compound, symmetry, system, method, result, lab value
trigonal Tl3As5O9, P31m, "nanosheet, 1-layer", PBE0@PBE, theoretical electronic band gap 3.84 eV, -
triclinic ordered MgAl0.75In0.25PO5, P1, -, DFT (PBEsol), atomic volume 12.9 Å³ per atom, -
monoclinic LuTaO4, P2/c, -, SevenNet-l3i5 (machine-learned potential), atomic volume 12.6 Å³ per atom, volume 11.92 Å³/atom (diffraction)
SrNiO2, Cmcm, "(001) surface, 3.7 Å film", r2SCAN+rVV10, magnetic moment per atom 0.50 μB per atom, -